| formula | symmetry | case | method | remark | result | observed |
|---|---|---|---|---|---|---|
| CaAg2GeS4 | I222 | -0.75% uniaxial strain along [100] | HSE | - | volume per atom 22 Å³ per atom | - |
| V₂S₅ | C2/c | - | PET-OMat-S (machine-learned potential) | without LO-TO splitting | highest phonon wavenumber at q = 0 (without LO–TO splitting) 329 cm^-1 | - |
| HfRh₆Ga | P4/mmm | - | HSE | - | computed band gap 0.0 eV | - |
| Ni₄N | Pm3̄m | -2.4% biaxial strain in (001), no Poisson relaxation | r²SCAN | - | density of electronic states g(E) within roughly 0.2 eV on either side of the Fermi level 1.331 states/eV per atom; spin polarisation of the electronic states near the Fermi level -59.40 %; highest spin moment of any atom 0.760 Bohr magnetons; energy relative to the unstrained structure 20.82 meV per atom; direction-averaged in-plane stress σip (positive for tension) -14.93 GPa | - |
| Al₂BP₂As | P3m1 | under biaxial strain of -1.5% in the (101̄0) plane | HSE | - | computed Eg (direct) 2.017 eV | - |
| RbNa2H3 | Immm | on the lattice of CsNa2H3 | r²SCAN | - | wavenumber of the lowest-lying optical phonon at the Brillouin zone centre (negative if imaginary) 65.41 cm^-1; mean high-frequency relative permittivity 2.720; static refractive index n(0) averaged over directions 1.649 | - |
| ScVB₄ | P6/mmm | - | r²SCAN | - | density of electronic states g(E) within roughly 0.2 eV on either side of the Fermi level 0.196 states/eV per atom; Drude ħω_p (rms average over x, y and z) 3.883 eV; intraband plasma frequency ωp (E ∥ ab) 4.304 eV; Drude plasma energy ħω_p along the c axis 2.858 eV; (ρλ)_avg over directions 17.09 10⁻¹⁶ Ω m²; basal-plane resistivity scaling figure of merit (ρ0λ) 13.78 10⁻¹⁶ Ω m² | - |
| ZrTiRuN₃ | P312 | - | r²SCAN | - | density ρ 7.414 g/cc; ⟨dNN⟩ 2.167 angstrom; lattice parameter along the a axis 5.158 angstrom; c 5.486 angstrom; Ru-site bond length averaged over the 6 nearest neighbours 2.208 angstrom | - |
| Ge4RuP4 | P1 | +1.5% biaxial strain in the (001) plane | vdW-DF3-opt2 | - | energy relative to the unstrained structure 5.169 meV per atom; direction-averaged in-plane stress σip (positive for tension) 3.019 GPa | - |
| CaVSb2 | R3m | - | r²SCAN | - | wavenumber of the lowest-lying optical phonon at the Brillouin zone centre (negative if imaginary) 104.5 cm^-1 | - |
| ordered CaS₀.₅Te₀.₅ | R3m | - | HSE | - | computed band gap 3.1 eV | - |
| CdZnGe₂Bi₄ | I4̄ | - | r²SCAN | without LO-TO splitting | highest phonon wavenumber at q = 0 (without LO–TO splitting) 187 cm^-1 | - |
| VMnFeSn | F4̄3m | at the lattice parameters of TaMnFeSn | SCAN | doubtful | density of electronic states g(E) within roughly 0.2 eV on either side of the Fermi level 0.870 states/eV per atom; average vF 2.270 10⁵ m/s; spin polarisation of the electronic states near the Fermi level -56.02 %; highest spin moment of any atom 3.159 Bohr magnetons | - |
| Ta₂W₃Ti₂ | R3̄m | - | GGA-PBEsol | - | E_form 0.0 eV atom⁻¹ | - |
| SrMg₂Sn₂ | I4/mmm | +2.4% uniaxial strain parallel to [110] | r²SCAN | - | density of electronic states g(E) within roughly 0.2 eV on either side of the Fermi level 0.271 states/eV per atom; energy relative to the unstrained structure 2.252 meV per atom; uniaxial tensile stress (negative in compression) 1.057 GPa | - |
| SnGe6Si | P3m1 | at 1.5 GPa | LDA | - | volume per atom 22 Å³ per atom | - |
| BePbSn₂Te₄ | P2/m | - | GGA-PBEsol | - | density of electronic states g(E) within roughly 0.2 eV on either side of the Fermi level 0.123 states/eV per atom; arithmetic mean of the Voigt and Reuss shear moduli 24.01 GPa; polycrystalline Young's modulus (Hill) 61.86 GPa; Poisson's ratio νH in the Hill approximation 0.288; longitudinal acoustic velocity (polycrystalline average) 3.396 km/s; polycrystalline transverse sound velocity 1.853 km/s | - |
| Zr₂Se | P6₃/mmc | under biaxial strain of +1% in the (112̄0) plane | LDA | - | volume per atom 21 Å³ per atom | unstrained Zr2Se (Pnnm): volume = 19.91 Å³/atom (diffraction) |
| ordered Sc₀.₆In₀.₄N | R3̄m | - | GGA-PBEsol | - | incompressibility 200 GPa | - |
| In4P3Sb | R3m | - | optPBE-vdW | - | E_form -0.2 eV atom⁻¹ | - |
| Mg4Au3Ga | P4/mmm | - | SevenNet-l3i5 (machine-learned potential) | - | E_form -0.5 eV atom⁻¹ | - |
| MgAu₅As | P4/mmm | - | MACE-MPA-0 (machine-learned potential) | without LO-TO splitting | highest phonon wavenumber at q = 0 (without LO–TO splitting) 202 cm^-1 | - |
| stannite Cu₂CdSiTe₄ | I4̄2m | - | SevenNet-l3i5+D3(BJ) (machine-learned potential) | without LO-TO splitting | highest phonon wavenumber at q = 0 (without LO–TO splitting) 355 cm^-1 | - |
| Ti3Ga | I4/mmm | - | r²SCAN | - | phonon-limited in-plane resistivity ρab at room temperature 30.11 μΩ cm; c-axis electron-phonon resistivity at room temperature 92.82 μΩ cm; electron-phonon coupling constant λ 0.472; electron mean free path λ (300 K) 3.650 nm | - |